Calculated properties

PBEsol gives Sr2MnMoO6 (Fm-3m) a maximum local moment m_max of 1.70 Bohr magnetons, a Js of 0.12 T, a Fermi-level spin polarization magnitude of 56 % and a lowest energy among non-FM spin configurations, referenced to FM of 90 meV per magnetic atom. In experiments on Sr2MnMoO6 (P21/c), the ordered moment is 4.17 μB (for Mn, 1.8 K, neutron powder diffraction).
r2SCAN+U predicts that VMnO4 (Cmmm) has a maximum local moment m_max of 2.75 Bohr magnetons, a Js of 0.81 T, a Fermi-level spin polarization magnitude of 100 % and a lowest energy among non-FM spin configurations, referenced to FM of 10 meV per magnetic atom.
r2SCAN+U gives FeMnAsO6 (P42nm) a maximum local moment m_max of 3.96 Bohr magnetons, a Js of 0.00 T and a lowest energy among non-FM spin configurations, referenced to FM of -16 meV per magnetic atom.
r²SCAN predicts that FeTa2 (I4/mcm) has a maximum local moment m_max of 1.72 Bohr magnetons, a Js of 0.00 T, a Fermi-level spin polarization magnitude of 0.0 % and a lowest energy among non-FM spin configurations, referenced to FM of -29 meV per magnetic atom.
r²SCAN gives Ni3I2O12 (P-3) a maximum local moment m_max of 1.64 Bohr magnetons, a Js of 0.00 T and a lowest energy among non-FM spin configurations, referenced to FM of -4 meV per magnetic atom.
r2SCAN+U predicts that potassium nickel trichloride (Imma) has a maximum local moment m_max of 1.65 Bohr magnetons, a Js of 0.00 T and a lowest energy among non-FM spin configurations, referenced to FM of -115 meV per magnetic atom.
r²SCAN gives Cu2LiO2 (Pnma) a maximum local moment m_max of 0.62 Bohr magnetons, a Js of 0.00 T and a lowest energy among non-FM spin configurations, referenced to FM of -2 meV per magnetic atom. As measured, it has an ordered moment of 0.85 μB (for Cu, give or take 0.15, the largest in an elliptical helix, the least 0.45 μB, at 12 K, by NMR and neutron diffraction, on a single crystal).
r2SCAN+U gives FeGeVO5 (C2/c) a maximum local moment m_max of 3.98 Bohr magnetons, a Js of 0.37 T and a lowest energy among non-FM spin configurations, referenced to FM of -92 meV per magnetic atom.
PBE gives Fe4CrTaGe2 (R-3m) a maximum local moment m_max of 1.95 Bohr magnetons, a Js of 0.36 T, a Fermi-level spin polarization magnitude of 100 % and a lowest energy among non-FM spin configurations, referenced to FM of 58 meV per magnetic atom.
r2SCAN+U predicts that V9O10 (P-1) has a maximum local moment m_max of 2.15 Bohr magnetons, a Js of 0.00 T and a lowest energy among non-FM spin configurations, referenced to FM of -233 meV per magnetic atom.
r²SCAN predicts that FeBiPbS4 (P-1) has a maximum local moment m_max of 3.34 Bohr magnetons, a Js of 0.00 T and a lowest energy among non-FM spin configurations, referenced to FM of -607 meV per magnetic atom.
r²SCAN gives FeV2B6 (R-3m) a maximum local moment m_max of 1.98 Bohr magnetons, a Js of 0.00 T, a Fermi-level spin polarization magnitude of 0.0 % and a lowest energy among non-FM spin configurations, referenced to FM of -41 meV per magnetic atom.
r2SCAN+U gives V2MgO4 (Imma) a maximum local moment m_max of 1.55 Bohr magnetons and a lowest energy among non-FM spin configurations, referenced to FM of -10 meV per magnetic atom. Measurements on V2MgO4 (tetragonally distorted spinel, I-4m2) find an ordered moment of 0.47 μB (for V, neutron diffraction).
r2SCAN+U gives Fe2CeLaO6 (Pmc21) a maximum local moment m_max of 3.93 Bohr magnetons and a Js of 0.10 T.
r2SCAN+U predicts that CoTl3Cl5 (P2221) has a maximum local moment m_max of 2.58 Bohr magnetons, a Js of 0.00 T and a lowest energy among non-FM spin configurations, referenced to FM of -12 meV per magnetic atom.
r2SCAN+U gives AgFe2Cl8 (C2/m) a maximum local moment m_max of 4.06 Bohr magnetons, a Js of 0.00 T and a lowest energy among non-FM spin configurations, referenced to FM of -3 meV per magnetic atom.
r2SCAN+U+rVV10 gives akatoreite (Mn9Al2Si8O32H8) (remark: the magnetic order is undecided) a maximum local moment m_max of 4.25 Bohr magnetons, a Js of 0.10 T and a lowest energy among non-FM spin configurations, referenced to FM of -10 meV per magnetic atom.
r²SCAN predicts that Pd2AgCsF6 (Pmn21) has a maximum local moment m_max of 1.26 Bohr magnetons, a Js of 0.00 T and a lowest energy among non-FM spin configurations, referenced to FM of -235 meV per magnetic atom.
r²SCAN gives NiCrO5P (Pnma) a maximum local moment m_max of 2.36 Bohr magnetons, a Js of 0.14 T and a lowest energy among non-FM spin configurations, referenced to FM of -41 meV per magnetic atom.
r2SCAN+rVV10 predicts that MnRa2O4 (Fmm2) has a maximum local moment m_max of 2.41 Bohr magnetons, a Js of 0.00 T and a lowest energy among non-FM spin configurations, referenced to FM of -10 meV per magnetic atom.
PBE predicts that FeLaCsI7 (R3m) has a maximum local moment m_max of 3.47 Bohr magnetons, a Js of 0.00 T and a lowest energy among non-FM spin configurations, referenced to FM of -11 meV per magnetic atom.
r²SCAN predicts that GdPtCu3Be (P-6m2) has a maximum local moment m_max of 7.07 Bohr magnetons, a Js of 0.00 T, a Fermi-level spin polarization magnitude of 0.0 % and a lowest energy among non-FM spin configurations, referenced to FM of -1 meV per magnetic atom.
r2SCAN+U predicts that Co4F11 (P1) has a maximum local moment m_max of 3.09 Bohr magnetons, a Js of 0.06 T and a lowest energy among non-FM spin configurations, referenced to FM of -92 meV per magnetic atom.
r²SCAN predicts that U2ThSe3S3 (P-62m) has a maximum local moment m_max of 1.95 Bohr magnetons, a Js of 0.00 T and a lowest energy among non-FM spin configurations, referenced to FM of -3 meV per magnetic atom.
r²SCAN predicts that ScTc (Pm-3m) (remark: the magnetic order is undecided) has a maximum local moment m_max of 0.90 Bohr magnetons, a Js of 0.34 T, a Fermi-level spin polarization magnitude of 41 % and a lowest energy among non-FM spin configurations, referenced to FM of 2.4 meV per magnetic atom.
r²SCAN gives La2Co2I (P63/mmc) (remark: the magnetic order is undecided) a maximum local moment m_max of 1.72 Bohr magnetons, a Js of 0.22 T, a Fermi-level spin polarization magnitude of 38 % and a lowest energy among non-FM spin configurations, referenced to FM of 2 meV per magnetic atom.
r2SCAN+U gives Na3MnNbO5 (P-1) a maximum local moment m_max of 4.20 Bohr magnetons, a Js of 0.00 T and a lowest energy among non-FM spin configurations, referenced to FM of -9 meV per magnetic atom.
r2SCAN+rVV10 gives Mn3Mo3Nb (P-6m2) a maximum local moment m_max of 2.62 Bohr magnetons, a Js of 0.00 T, a Fermi-level spin polarization magnitude of 0.0 % and a lowest energy among non-FM spin configurations, referenced to FM of -94 meV per magnetic atom.
r²SCAN predicts that NiEuSi3 (I4mm) has a maximum local moment m_max of 6.66 Bohr magnetons, a Js of 0.96 T, a Fermi-level spin polarization magnitude of 30 % and a lowest energy among non-FM spin configurations, referenced to FM of 5 meV per magnetic atom.
r²SCAN predicts that Ni5O8 (C2/m) has a maximum local moment m_max of 1.50 Bohr magnetons, a Js of 0.00 T and a lowest energy among non-FM spin configurations, referenced to FM of -28.5 meV per magnetic atom.
r2SCAN+rVV10 gives Ta2HfCuS6 (P63/mcm) a maximum local moment m_max of 0.17 Bohr magnetons, a Js of 0.07 T, a Fermi-level spin polarization magnitude of 20 % and a lowest energy among non-FM spin configurations, referenced to FM of 2 meV per magnetic atom.
r²SCAN predicts that K2O7Cl (Pmn21) (remark: the magnetic order is undecided) has a maximum local moment m_max of 0.31 Bohr magnetons, a Js of 0.07 T and a lowest energy among non-FM spin configurations, referenced to FM of 0.0 meV per magnetic atom.